Formula	Symmetry	System	Method	Remark	Result	experiment
niobium antimonide Nb<sub>3</sub>Sb	Pm-3n	(001) in-plane biaxial strain of -0.8%	PBEsol	-	mass per unit volume 9.368 g/cm³; nearest-neighbor distance averaged over all atoms 2.679 Å; smallest first-neighbour distance of niobium 2.589 Å; maximum first-shell bond length around niobium 3.213 Å; ε<sub>⊥</sub> (normal to the (001) plane) 0.576 %	unstrained Nb3Sb (β-W, Pm-3n): density 8.83 g/cm³
cubic zirconium(II) oxide	-	-	PBEsol	-	mass per unit volume 7.604 g/cm³; nearest-neighbor distance averaged over all atoms 2.271 Å; a 4.541 Å; avg. NN distance at the Zr site (6 neighbors) 2.271 Å	a = 4.62 Å (diffraction)
GeBiSb<sub>3</sub>Se<sub>7</sub>	P3m1	-	rev-vdW-DF2	-	mass per unit volume 6.212 g/cm³; nearest-neighbor distance averaged over all atoms 2.847 Å; a 4.071 Å; cell length c 22.35 Å; first-shell ⟨d⟩ at the Se site 2.911 Å	-
InF3	Pnma	-	PBEsol	-	mass per unit volume 6.187 g/cm³; nearest-neighbor distance averaged over all atoms 2.109 Å; a 5.649 Å; b 6.851 Å; cell length c 4.766 Å; avg. NN distance at the In site (9 neighbors) 2.305 Å	InF3 (hexagonal, R-3c): density 4.39 g/cm³ (298 K)
Ag<sub>6</sub>STeCl<sub>2</sub>	C2	-	PBE	-	mass per unit volume 5.917 g/cm³; nearest-neighbor distance averaged over all atoms 2.577 Å; a 7.124 Å; b 7.009 Å; cell length c 9.868 Å; lattice angle β of the conventional cell 90.03 deg	-
cubic potassium metaniobate	-	(001) in-plane biaxial strain of +0.75%	PBEsol	-	mass per unit volume 4.662 g/cm³; nearest-neighbor distance averaged over all atoms 2.163 Å; smallest first-neighbour distance of potassium 2.826 Å; maximum first-shell bond length around potassium 2.840 Å; ε<sub>⊥</sub> (normal to the (001) plane) -0.260 %	unstrained KNbO3 (cubic perovskite, Pm-3m): density 4.634 g/cm³ (calculated from crystal structure)
magnesium cadmium antimonide Mg<sub>14</sub>CdSb	P-6m2	-	PBE	-	mass per unit volume 2.623 g/cm³; avg. NN distance at the Cd site (12 neighbors) 3.174 Å	-
zinc-blende SiGe	F-43m	-	PBE	-	mass per unit volume 3.784 g/cm³; nearest-neighbor distance averaged over all atoms 2.430 Å; a 5.612 Å; avg. NN distance at the Si site (4 neighbors) 2.430 Å	-
Pt<sub>3</sub>Fe intermetallic	C2/m	-	PBEsol	not the ground state	mass per unit volume 18.58 g/cm³; nearest-neighbor distance averaged over all atoms 2.681 Å; a 9.070 Å; b 2.722 Å; cell length c 4.724 Å; lattice angle β of the conventional cell 100.7 deg	Pt3Fe (isoferroplatinum, Pm-3m): density 18.42 g/cm³ (calculated from X-ray cell)
In4AlPSb4	P4mm	-	PBEsol	-	mass per unit volume 6.461 g/cm³; nearest-neighbor distance averaged over all atoms 2.869 Å; a 3.948 Å; cell length c 16.56 Å; avg. NN distance at the P site (5 neighbors) 2.758 Å	-
Ru<sub>3</sub>NiRh<sub>2</sub>Al<sub>6</sub> intermetallic	Cmmm	-	r2SCAN	-	mass per unit volume 7.742 g/cm³; nearest-neighbor distance averaged over all atoms 2.551 Å; a 4.203 Å; b 12.61 Å; cell length c 5.906 Å; avg. NN distance at the Rh site (14 neighbors) 2.754 Å	-
Li4InH4	I4/m	-	PBEsol	-	mass per unit volume 2.593 g/cm³; nearest-neighbor distance averaged over all atoms 1.981 Å; a 7.020 Å; cell length c 3.810 Å; avg. NN distance at the In site (4 neighbors) 2.515 Å	-